crystal & space group & case & method & theoretical widest DOS gap near the Fermi level E$_{F}$ [eV] & theoretical energy gap between occupied and unoccupied states [eV] & observed \\
\hline
In4PAs2Sb & P-4m2 & C substituting for P, 1 in 4 & HSE06 & 0.228 & 0.000 & - \\
Sr$_{2}$Cu$_{2}$ZnO$_{2}$Se$_{2}$ & I4/mmm, No. 139 & As-on-Se substitution, with 25% arsenic & PBEsol & 0.693 & 0.000 & undoped Sr2Cu2ZnO2Se2 (I4/mmm): band gap 2.2 eV \\